crystal, space group, case, theory, remark, result, experiment
Ru3Cu(111) slab, "Pm-3m, no. 221", 6.5 Å slab, vdW-DF-cx, -, N(E) within ~0.2 eV of E_F 1.575 states/eV per atom; spin polarisation in the vicinity of the Fermi level 3.33 %; maximum local spin moment 0.327 Bohr magnetons, -
NbTa2Ge6(001) slab, "C222, no. 21", 13.6 Å slab, r2SCAN meta-GGA, -, N(E) within ~0.2 eV of E_F 0.610 states/eV per atom, -
rock-salt RbH, -, "V_H⁰, cell size N_atoms = 32", PBEsol+D3, -, theoretical widest DOS gap near the Fermi level E_F 2.009 eV; theoretical E_LUMO − E_HOMO 0.110 eV, "undoped RbH (Fm-3m): band gap 4.91 eV (powder, optical transmission)"
ordered Al1.5Ga0.5O3, "R3, no. 146", -, MACE-MPA-0+D3(BJ) (machine-learned potential), -, ω_max(Γ) of the simulation cell 727.8 cm^-1, -
Mo2MnMgN4, "P-3m1, no. 164", -, r2SCAN meta-GGA, -, N(E) within ~0.4 eV of E_F 0.269 states/eV per atom; spin polarisation in the vicinity of the Fermi level -11.87 %; maximum local spin moment 2.682 Bohr magnetons, -
BiCu, P63/mmc, -, WC, -, N(E) within ~0.2 eV of E_F 0.408 states/eV per atom; ⟨v_F⟩ 8.528 10⁵ m/s, -
GaLiCs2H6, "P-3m1, no. 164", -, PET-MAD-S 1.6 (machine-learned potential), -, V/N 16 Å³ per atom, -
NbAlO4(010) slab, "Cmmm, no. 65", 9.9 Å slab, DFT (PBE), -, theoretical bandgap 1.5 eV, -
MoW2Nb2S10, -, "Se_S (site 4 of 5) in a sheet, sublattice concentration 1/20", HSE06 hybrid DFT, doubtful: this k-mesh is coarse for a metal, workfunction 5.9 eV, -
cuprostibite (Cu2Sb), -, "(001)-oriented surface, 12.3 Å slab", PET-OMat-S (machine-learned potential), -, surface energy per unit area 0.6 J m-2, -
Ga2AlScO6, "R3, no. 146", -, DFT (PBEsol), -, mass density 5.187 g cm⁻³; ⟨d_NN⟩ 1.924 Å; mean bond length at the Al site for 6-fold coordination 1.937 Å; mean bond length at the Sc site for 6-fold coordination 2.106 Å, -
In2AlAsSb2, Cm, "Hg substituting for Al, 1 in 5", WC, doubtful: it includes the strain energy of another functional's geometry, substitutional energy 0.9 eV, -
Ba3Sr3GaBiO2, P-4m2, -, r2SCAN meta-GGA, doubtful: the cell and its end members may not have kept one structure, mixing energy relative to Ba6GaBiO2 and Sr6GaBiO2 in the P4/mmm structure 20.74 meV atom⁻¹, -
bulk Janus 3R-MoSSe, -, "atomically thin sheet, 1-layer", PBE+D3(BJ), -, formation energy per atom -0.7 eV atom⁻¹, -
Ca2N(11-20) slab, "R-3m, no. 166", 3.6 Å slab, DFT (PBE), doubtful, workfunction 0.9 eV, Ca2N (R-3m): work function 3.5 eV (photoemission)
ReP3, "Pnma, no. 62", -, DFT (PBE), -, formation energy per atom -0.4 eV atom⁻¹, -
Ti12Si12C23As, "P3m1, no. 156", -, DFT-LDA, doubtful, maximum local spin moment 0.000 Bohr magnetons, -
WTaO4(010) slab, "Cmmm, no. 65", 3.5 Å slab, DFT (PBE), -, surface energy per unit area 1.3 J m-2, -
bcc Fe(110) slab, -, 17.7 Å slab, MEAM (force field), -, surface energy per unit area 2.4 J m-2, "Fe (δ, Im-3m): mean surface energy 2.08 J/m² (solid at melting point)"
Ge2N2O(010) slab, "Cmc2_1, no. 36", 11.7 Å slab, DFT (PBE), -, surface energy per unit area 1.4 J m-2, -
ScLaH4, "R-3m, no. 166", -, PET-OMat-S (machine-learned potential), -, min. optical phonon freq. at Γ (imag. as negative) 117.7 cm^-1, -
NbTaTiC3(110) slab, "I4mm, no. 107", 4.4 Å slab, DFT (PBE), -, surface energy per unit area 1.7 J m-2, -
diamond-cubic Ge, Fd-3m, "Sn substituting for Ge, 1 in 32", PBE0, -, theoretical widest DOS gap near the Fermi level E_F 0.831 eV; theoretical E_LUMO − E_HOMO 0.831 eV, -
Mg3As2, Pn-3m, -, r2SCAN meta-GGA, -, lattice parameter a 6.163 Å; mass density 3.160 g cm⁻³; ⟨d_NN⟩ 2.669 Å; mean bond length at the As site for 6-fold coordination 2.669 Å, a = 6.1 Å (diffraction); Mg3As2 (phase not stated): density 3.148 g/cm³ (298 K)